Calculated properties

Tl2CdSe2O6 in R-3m; PBE0@PBE; calculated band gap E_g 4.8 eV
hexagonal niobium(IV) carbide in P-6m2, No. 187; GGA-PBE; atomic volume 12 Å3/atom; vs expt.: NbC (Fm-3m): volume 11.16 Å³/atom (diffraction)
tetragonal Sr2HfZrO6 in P4/mcc, No. 124; GGA-PBEsol; atomic volume 14 Å3/atom
trigonal In3Ga2AlP6 in P3m1, No. 156, under biaxial strain of +1.2% in the (0001) plane; PET-MAD-S 1.6+D3(BJ) (machine-learned potential); atomic volume 23 Å3/atom
orthorhombic GaAlAsP in Pmm2, No. 25, 3 GPa; GGA-PBEsol; lowest optical-branch frequency at the BZ center (negative for an imaginary mode) 87.16 1/cm; mean electronic dielectric constant ε_∞ 10.15; orientationally averaged refractive index in the long-wavelength limit 3.186
orthorhombic ZrTaSi2 in Pmmm, No. 47; PET-OMAD-S (machine-learned potential); atomic volume 16 Å3/atom
monoclinic Y2GaAl3N6 in Cm, No. 8; MACE-MPA-0 (machine-learned potential); ΔH_f -1.2 eV per atom
tetragonal Ba2ZrSnO6 in P4/mmm, No. 123; GGA-PBEsol (remark: doubtful); harmonic average of the effective mass of holes over crystal directions 1.153 m₀